{"formula": "La3ScO6", "sg": "R-3", "case": "-0.5% biaxial strain in the (11-20) plane", "xc": "PET-OMAD-S (machine-learned potential)", "average volume per atom [Å³/atom]": 16.1}
{"formula": "MgZn5O6", "sg": "Cm", "case": "-1% uniaxial deformation along [100]", "xc": "rigid-ion Morse (force field)", "average volume per atom [Å³/atom]": 11.7}
{"formula": "rock-salt AlAs", "sg": "Fm-3m", "expt.": "AlAs (F-43m): volume 22.67 Å³/atom (diffraction)", "xc": "GGA-PBEsol", "average volume per atom [Å³/atom]": 18.1}
{"formula": "HfTaAl3C4", "sg": "P-6m2", "case": "+1.6% uniaxial deformation along [1-100]", "xc": "SevenNet-l3i5 (machine-learned potential)", "average volume per atom [Å³/atom]": 11.6}